B3 beryllium monosulfide, under biaxial strain of +1.5% in the (111) plane, other dimensions fixed by r²SCAN -> CBM effective mass 0.37 m₀
rhombohedral RhRbSe2 in R-3m by PET-OMat-S (machine-learned potential) -> elastic modulus C44 24.49 GPa, polycrystalline Poisson's ratio ν (Hill average) 0.270, polycrystalline longitudinal sound velocity 3.827 km s⁻¹, isotropic aggregate VS 2.147 km s⁻¹, elastic-constant Debye temperature TD 244.4 K
triclinic C10H12N2O8S2 in P-1 by rVV10 -> formation energy from the elements -0.5 eV/atom
tetragonal Al4Cu5 in I4/mmm by EAM (force field) -> atomic volume 13 Å³/atom
monoclinic In6AgNi2Pd in Pm by SevenNet-0 (machine-learned potential) -> lowest Γ-point phonon frequency excluding acoustic modes (imaginary reported as negative) 33.62 cm⁻¹
MgHgZn2TeSe3 in Cc by PET-OMAD-S+D3(BJ) (machine-learned potential) -> atomic volume 25 Å³/atom
orthorhombic ordered W0.5Mo0.5S2 in Pmma by GFN1-xTB (tight binding) (remark: doubtful: it relaxed to a cell whose proportions differ from the given one's by over 8%) -> atomic volume 17 Å³/atom
tetragonal Al5CoRu5Nb in I-4m2 by rev-vdW-DF2 (remark: doubtful: it includes the strain energy of another functional's geometry) -> formation energy from the elements -0.6 eV/atom
ilmenite-type manganese metagermanate, -1.5% isotropic strain within the (0001) plane by r²SCAN -> total magnetic moment per atom 0.0 μ_B/atom
monoclinic ordered InAs0.25Sb0.75 in Pc by PBEsol -> total energy with respect to the I-42m-ordered phase 1.866 meV atom⁻¹
orthorhombic BiYLa2O4Te2 in Amm2, -1% uniaxial deformation along [010] by OFR2 -> theoretical VBM–CBM gap 1.2 eV
tetragonal CuFe4Ta5 in P4/mmm by optB88-vdW (remark: doubtful: it includes the strain energy of another functional's geometry) -> formation energy from the elements -0.1 eV/atom
γ-dinickel orthosilicate, -1.5% strain along [111], no Poisson relaxation by HSE06 -> maximum local spin moment 1.710 μB, strain energy per atom 2.620 meV atom⁻¹, σ (uniaxial, tension positive) -5.700 GPa [experimental value: unstrained Ni2SiO4 (Pnma): ordered moment = 2.03 μB (for Ni, 2 K, neutron powder diffraction)]
tetragonal PbGeSi4N8 in I-4, under +4.5% shear between [100] and [001] by mBJ (remark: doubtful) -> harmonic mean of the directional hole effective masses 1.566 m₀
tetragonal NiRh5Ir4 in P4/mmm by r²SCAN -> cell parameter a 2.701 Å, lattice constant c 18.73 Å, ρ 16.30 g/cm³, average nearest-neighbour interatomic distance 2.658 Å, shortest Ni–neighbor distance in the first coordination shell 2.571 Å, longest Ni–X distance (X = first-shell neighbor) 2.701 Å
triclinic CdAu2SiSeTe3 in P1 by PBEsol -> formation energy from the elements -0.1 eV/atom